First-principles data

Formula  Symmetry  System  Functional  Remark  Result  experiment
Tl$_2$SnCl$_6$  Fm$\bar{3}$m, no. 225  -  DFT-PBE  without LO-TO splitting  top zone-centre optical mode 289 cm-1  -
rhombohedral YOF  R$\bar{3}$m, no. 166  -  PET-OMat-S (machine-learned potential)  -  atomic volume 13.4 A^3/atom  volume = 13.10 Å³/atom (diffraction)
β-quartz GeO$_2$  -  -  DFT-PBE  doubtful  direction-averaged hole mass m$_h$ (harmonic mean) 3.574 m0  -
Rb$_6$ClBr$_5$  C2/m, no. 12  (100) in-plane biaxial strain of -0.5%  DFT-r2SCAN  -  atomic volume 34.2 A^3/atom  -
Mo$_2$Co$_3$Pt$_3$  Pmmm, no. 47  -  MACE-MPA-0 (machine-learned potential)  -  Voigt–Reuss–Hill shear modulus 129.7 GPa; Young's modulus (Voigt–Reuss–Hill average) 332.1 GPa  -
In$_4$S$_2$SeTe  P3m1, no. 156  P3m1 order with 0% unlike pairs  PBE+D3(BJ)  -  mass density 5.188 g/cm^3; average nearest-neighbour interatomic distance 2.649 Å; a-axis lattice constant 4.033 Å; cell parameter along the c axis 33.17 Å  -
rock-salt ScN  Fm$\bar{3}$m, no. 225  -  DFT-r2SCAN  -  atomic volume 11.5 A^3/atom  volume = 11.46 Å³/atom (diffraction)
Sc3AlN4  Cmmm  -1% uniaxial strain along [001]  DFT-PBEsol  -  calculated band gap 0.18 eV  -
Fe$_3$PtNi  P4mm, no. 99  uniaxially strained by +1.6% along [001]  DFT-PBEsol  doubtful  D(E) averaged from about 0.2 eV below to about 0.2 eV above E$_F$ 0.795 states/eV per atom; E$_{strain}$ 1.192 meV atom⁻¹  -
Sn$_3$PtS$_7$Se  R3m, no. 160  -  DFT-PBEsol  doubtful  orientationally averaged electronic relative permittivity ε$_r$,∞ 8.309; directionally averaged long-wavelength refractive index 2.882  -
CdMn$_2$O$_3$  C2/m, no. 12  ferromagnetic (010) sheets with alternating magnetization  DFT-PBEsol  -  mass density 6.550 g/cm^3; average nearest-neighbour interatomic distance 2.189 Å  -
TiNbGe$_4$  F222, no. 22  (001) in-plane biaxial strain of -1.5%  DFT-PBEsol  -  D(E) averaged from about 0.2 eV below to about 0.2 eV above E$_F$ 0.332 states/eV per atom; E$_{strain}$ 5.913 meV atom⁻¹; average in-plane normal stress (+ tensile, − compressive) -4.176 GPa  -
Sb$_2$SeTe$_2$  -  two-dimensional crystal, +1% uniaxial strain along the shortest lattice vector  DFT-PBEsol  -  electron affinity χ 4.36 eV  -
PbVS3  Pm-3m  -  r2SCAN+rVV10  doubtful: it includes the strain energy of another functional's geometry  heat of formation -0.64 eV/atom  -
Ba$_2$SrTi$_3$O$_9$  Pm, no. 6  (001) in-plane biaxial strain of +2.4%  DFT-r2SCAN  -  effective mass of electrons 0.69 m0  -
Nb$_4$GeC$_3$  P$\bar{4}$3m, no. 215  -  DFT (LDA)  -  mass density 6.358 g/cm^3; average nearest-neighbour interatomic distance 2.132 Å; a-axis lattice constant 5.006 Å; average distance from the Nb site to its 4 nearest neighbors 2.187 Å  -